DFT results

* ordered Ba$_{0.5}$Ca$_{0.5}$TiO$_3$ (P4/mmm): BLYP calculated bandgap 1.7 eV
* moissanite-6H (SiC), biaxially strained by +1.5% in the (0001) plane: GFN1-xTB (tight binding) calculated bandgap 2.3 eV [measured: unstrained SiC (α (mainly 6H), P63mc): band gap 2.86 eV (298 K)]
* O6 Ti1 Y3 (P-62m): LDA calculated bandgap 0.0 eV
* Bi2O2S (I4/mmm): LDA calculated bandgap 0.7 eV
* Al1 B3 N2 P2 (R3m), under 9 GPa: B3LYP calculated bandgap 2.2 eV
* monoclinic Ba$_2$BiTaO$_6$: HSE06@PBE calculated bandgap 3.7 eV [measured: Ba2BiTaO6 (R-3): band gap 3.2 eV (film, 40 nm, optical absorption)]
* Ba3 O9 Sn1 Ti2 (P4/mmm), under 16 GPa: AM05 calculated bandgap 1.9 eV
* Be (P6$_3$/mmc), under 8 GPa: RPBE calculated bandgap 0.0 eV [measured: Be (P63/mmc) at ambient pressure: band gap 0 eV (a metal, no gap)]
* Au1 Co1 Cu2 Sn4 (P3m1), under 4.5 GPa: PBEsol calculated bandgap 0.0 eV
* Bi2ScFeO6 (R3): PBE calculated bandgap 1.0 eV
* O6 Pb1 Y2 Zr1 (R32): PBEsol calculated bandgap 1.9 eV
* kesterite Ag2ZnGeS4 (I-4): RPBE calculated bandgap 1.0 eV [measured: Ag2ZnGeS4 (tetragonal, I-42m): band gap 2.5 eV]
* Al2 Bi1 La1 O6 (R32), strained +3.38% in shear between [1-100] and [0001]: PBEsol (remark: doubtful: the cells may differ in a second way, such as a distortion that only some of them made, so their differences needn't come from the stated change) calculated bandgap 2.8 eV
* Al1 As6 Ga5 (P3m1): HSE06@PBE calculated bandgap 1.4 eV
* Ca2 Co1 O6 Ti1 (P4/mmm): PBEsol calculated bandgap 0.0 eV
* GaNbCGe (P3m1): PBEsol calculated bandgap 0.0 eV
* GaAl2P3 (P3m1), -2.4% biaxial strain in the (0001) plane, other dimensions held: PBEsol+D3 calculated bandgap 1.2 eV
* Al2 Ga1 Mn2 Pb1 (P4mm), cell parameters taken from Mn$_2$GaAl$_2$Ge: PBEsol calculated bandgap 0.0 eV
* CdCl2, sheet: HSE06 calculated bandgap 5.5 eV
* ordered In$_{0.6}$Al$_{0.4}$P$_{0.2}$Sb$_{0.8}$ (R3m): LAK (remark: doubtful: so small a gap may close between the k-points) calculated bandgap 0.1 eV
* rock-salt PbTe (Fm-3m): GW (G0W0@LDA) calculated bandgap 0.9 eV [measured: band gap 0.32 eV (direct)]
* Ag1 As1 Ca1 (P6$_3$/mmc), cell parameters taken from CaAuAs: PBE calculated bandgap 0.0 eV
* β-LiAlH$_4$, uniaxial strain ∥ [001]: +2%, transverse dimensions constant: HSE06@PBE calculated bandgap 4.9 eV
* TiGeS2Se2, sheet: PBE calculated bandgap 0.0 eV
* Co6PbSb (P4/mmm): vdW-DF2 calculated bandgap 0.0 eV
* Fe2AsI (P-6m2), at the lattice parameters of Fe2AsBr: PBE calculated bandgap 0.0 eV
* wurtzite GaN (P63mc), +1.5% uniaxial strain along [11-20]: HSE06@PBE calculated bandgap 3.1 eV [measured: unstrained GaN (2H, P63mc): band gap 3.4 eV]
* Ru4HfTaSi4 (P4/mmm): PBEsol calculated bandgap 0.0 eV
* ordered Si$_{0.5}$Ge$_{0.25}$Sn$_{0.25}$ (Pmm2), biaxially strained by -0.8% in the (001) plane: r²SCAN+rVV10 (remark: doubtful: the gap is so narrow that the bands may be crossed or inverted) calculated bandgap 0.1 eV
* NiAg (P-6m2): TPSS calculated bandgap 0.0 eV
* Ag1 Sb3 Ta2 (P-4m2): r2SCAN calculated bandgap 0.0 eV
* Sr2AlVO6 (Fm-3m): TPSS calculated bandgap 1.3 eV